Computed values

Ga<sub>2</sub>In<sub>2</sub>SeTe<sub>3</sub> (No. 160), (0001) plane strained biaxially by -3.6%, remaining dimensions unchanged / N12 (remark: doubtful) / density of states within about 0.2 eV of the Fermi level 0.358 states/eV per atom
YBr<sub>3</sub> (No. 59) / HSE06 / density 3.477 g/cm³ / mean distance to the nearest neighbour 2.812 Å / lattice constant a 3.745 Å / lattice constant b 7.916 Å / lattice constant c 10.59 Å / mean distance from the Br site to its 10 nearest neighbours 3.786 Å; vs observed: YBr3 (FeCl3 type, R-3): density 3.95 g/cm³
quaternary Heusler CoFeCrGe, (001) in-plane biaxial strain of -0.8% / r²SCAN+rVV10 / net moment 0.75 μB/atom; vs observed: unstrained CoFeCrGe (F-43m): saturation moment per atom 0.75 μB (polycrystal, 5 K, M(H) in a PPMS)
C<sub>8</sub>H<sub>18</sub>N<sub>2</sub>Te<sub>4</sub> (No. 12), at 1 GPa / HSE06+D3(BJ) / theoretical smallest direct gap 1.219 eV / hole mass (harmonic mean over directions) 2.467 m_e
C<sub>22</sub>H<sub>14</sub>N<sub>2</sub> (No. 14), at 4 GPa / HSE06+D3 / lattice constant a 8.842 Å / lattice constant b 4.962 Å / lattice constant c 14.52 Å / density 1.697 g/cm³ / mean distance to the nearest neighbour 1.153 Å / shortest distance from C to its first shell of neighbours 1.075 Å
ordered GeSe<sub>0.25</sub>Te<sub>0.75</sub> (No. 6), uniaxial strain ε = +1.6% along [100] / r²SCAN+rVV10 / energy relative to the unstrained cell 9.919 meV/atom / uniaxial stress, positive in tension 0.947 GPa
MoNbN<sub>2</sub> (No. 166), at 12 GPa / r²SCAN / change in volume -3.315 %
TcPdO4 (P21/c), +3% biaxial strain in the (001) plane / PBEsol+DMFT / theoretical band gap 0.00 eV
Pb<sub>3</sub>SrPo<sub>4</sub> (No. 221) / HSE06 / theoretical smallest direct gap 0.817 eV / shear modulus (Hill average) 21.26 GPa / Young's modulus (Hill average) 53.85 GPa / elastic constant C11 98.52 GPa / elastic constant C12 8.42 GPa / elastic constant C44 12.17 GPa
HfV5 (Cmmm) / rev-vdW-DF2 / theoretical band gap 0.00 eV
Ca3HfTiO7 (I4mm), at 12 GPa / GW (G₀W₀@r²SCAN) / theoretical band gap 3.87 eV
Sc<sub>4</sub>Sb<sub>2</sub>BiP (No. 164) / MACE-MPA-0 (machine-learned potential) / bulk modulus 69 GPa
PbGe<sub>4</sub>O<sub>9</sub> (No. 5), uniaxial strain ε = +1.2% along [100] / r²SCAN / energy relative to the unstrained cell 0.652 meV/atom / uniaxial stress, positive in tension 1.571 GPa
SrBaS<sub>2</sub>O<sub>8</sub> (No. 164) / SevenNet-0 (machine-learned potential) / bulk modulus 47 GPa
Tl<sub>2</sub>PdIr<sub>2</sub>FeTi<sub>2</sub> (No. 115), in the Ti<sub>2</sub>FeIr<sub>2</sub>PdAl<sub>2</sub> lattice / HSE06 / density of states within about 0.2 eV of the Fermi level 0.321 states/eV per atom / spin polarisation near the Fermi level 14.46 % / largest spin moment on one atom 2.495 μB
NbSiC<sub>2</sub> (No. 160) / PBEsol / volume 12.1 Å³/atom
TaW3 (Immm) / PET-OMAD-S (machine-learned potential) / energy of formation -0.07 eV/atom
Al<sub>5</sub>Co<sub>2</sub>Mn (No. 139) / MACE-MPA-0 (machine-learned potential) / volume 13.0 Å³/atom
Cu<sub>3</sub>ZrS<sub>4</sub> (No. 215) / PBEsol / energy of formation -0.59 eV/atom
Cu<sub>7</sub>Rh<sub>3</sub> (No. 8) / r²SCAN / density of states within about 0.2 eV of the Fermi level 0.756 states/eV per atom
AlAu<sub>7</sub> (No. 2) / PET-MAD-S 1.6 (machine-learned potential) (remark: doubtful) / volume 17.5 Å³/atom
C<sub>6</sub>Cl<sub>2</sub>N<sub>2</sub>S<sub>4</sub> (No. 14), at 4 GPa / HSE06+D3(BJ) / theoretical smallest direct gap 1.205 eV
NiAu<sub>3</sub>Ta (No. 15) / r²SCAN / energy of formation -0.04 eV/atom
SnCdSeTe, 2D form, +2% in-plane biaxial strain / PBEsol (remark: without LO-TO splitting) / top optical phonon 175 cm-1
ZrCrW (P-4m2) / PET-OMat-S (machine-learned potential) / lowest optical phonon at the zone centre (negative if imaginary) 113.9 cm⁻¹
Ti3Ru2Cu (I4/mmm), I4/mmm order with 67% unlike pairs / LDA / density of states within about 0.4 eV of the Fermi level 0.724 states/eV per atom
R-phase FeBiO<sub>3</sub>, sheared by +3.6% between the [0001] and [11-20] axes / vdW-DF-cx / net moment 0.00 μB/atom; vs observed: FeBiO3 (perovskite): saturation moment per atom 0.01 μB (in a saturating field, 5 K, weak ferromagnetism of canted antiferromagnet, epitaxial film, SQUID magnetometry)
β-InSe (No. 194), sheared by +2.25% between the [11-20] and [1-100] axes / HSE06+D3 / mean distance to the nearest neighbour 2.634 Å / shortest distance from In to its first shell of neighbours 2.634 Å / longest distance from In to its first shell of neighbours 2.789 Å
InScSe<sub>2</sub> (No. 164) / PET-MAD-S 1.6 (machine-learned potential) / lowest optical phonon at the zone centre (negative if imaginary) -25.13 cm⁻¹
NiAgPt<sub>2</sub>Si<sub>4</sub> (No. 6) / PBEsol / density of states within about 0.2 eV of the Fermi level 0.321 states/eV per atom
Ga<sub>8</sub>PAs<sub>4</sub>Sb<sub>3</sub> (No. 160) / PET-MAD-S 1.6 (machine-learned potential) / shear modulus (Hill average) 36.60 GPa / Young's modulus (Hill average) 90.91 GPa / elastic constant C11 111.7 GPa / elastic constant C12 33.65 GPa / elastic constant C13 28.20 GPa / elastic constant C33 125.0 GPa
Ti3TeSe (Cmcm), on the lattice of V3TeSe / OFR2 (remark: doubtful) / density of states within about 0.2 eV of the Fermi level 0.537 states/eV per atom